{"compound": "Ga2Te2Se", "system": "sheet", "method": "PBEsol", "ionization potential [eV]": 4.67}
{"compound": "4H-PbI2", "method": "rev-vdW-DF2", "volume per atom [Å^3/atom]": 42.5, "experiment": "volume 41.84 Å³/atom (diffraction)"}
{"compound": "LaYAl2O6", "space_group": "Imm2", "method": "PBEsol", "theoretical E_g [eV]": 4.13}
{"compound": "AlB7N8", "space_group": "Cm", "method": "PET-OMAD-S+D3(BJ) (machine-learned potential)", "volume per atom [Å^3/atom]": 9.3}
{"compound": "Ba2TiTaO6", "space_group": "P4/mmm", "method": "MACE-MPA-0 (machine-learned potential)", "c44 [GPa]": 88.73, "Voigt-Reuss-Hill Poisson ratio ν_VRH": 0.251, "longitudinal wave velocity of the polycrystalline aggregate [km/s]": 6.018, "shear sound speed (polycrystalline) [km/s]": 3.468, "Debye temperature (elastic) [K]": 477.8}
{"compound": "L12 Pt3In", "method": "PET-MAD-S 1.6 (machine-learned potential)", "remark": "without LO-TO splitting", "top zone-centre optical mode [cm-1]": 178}
{"compound": "PbSi5N8", "space_group": "R-3m", "system": "+0.75% biaxial strain in the (0001) plane", "method": "PBE", "relative change in the (0001) interplanar spacing [%]": -0.281}
{"compound": "ScYAl2O6", "space_group": "I-42m", "method": "LDA", "electron band mass [m_e]": 1.03}
{"compound": "NaLiI2O6", "space_group": "Pc", "method": "PBE+rVV10L", "remark": "doubtful: it includes the strain energy of another functional's geometry", "formation enthalpy [eV atom⁻¹]": -1.04}
{"compound": "GaS", "system": "sheet, +3% biaxial strain in its plane", "method": "CHGNet 0.3.0 (machine-learned potential)", "strain energy [meV per atom]": 8.528, "mean normal membrane stress (tension positive) [N/m]": 1.466}
{"compound": "TiTaGe2Si2", "space_group": "F222", "system": "-1.6% biaxial strain in the (001) plane", "method": "LDA", "distance from Ta to its farthest first-shell neighbor [Å]": 2.770, "relative change in the (001) interplanar spacing [%]": 0.711}
{"compound": "Te3MoO12", "space_group": "P4/m", "method": "PET-MAD-S 1.6 (machine-learned potential)", "volume per atom [Å^3/atom]": 13.0}
{"compound": "zincblende GaP", "space_group": "F-43m", "method": "rSCAN", "m_h* (harmonic average over directions) [m_e]": 0.223, "experiment": "hole mass 0.5 m_e (298 K)"}
{"compound": "Li2BrCl", "space_group": "R-3m", "method": "PBE", "remark": "doubtful: it includes the strain energy of another functional's geometry", "total-energy difference E − E(ordered P4/mmm) [meV per atom]": -5.112}
{"compound": "Hg4Cr2As3I3", "space_group": "Pm", "system": "+1.5% biaxial strain in the (100) plane, other dimensions held", "method": "LDA", "density of states N(E) averaged over approximately E_F ± 0.4 eV [states/eV per atom]": 0.246, "spin polarisation near the Fermi level [%]": 73.08, "maximum local spin moment [μB]": 4.255}
{"compound": "GaB2PAs2", "space_group": "P3m1", "method": "r2SCAN", "electron band mass [m_e]": 0.32}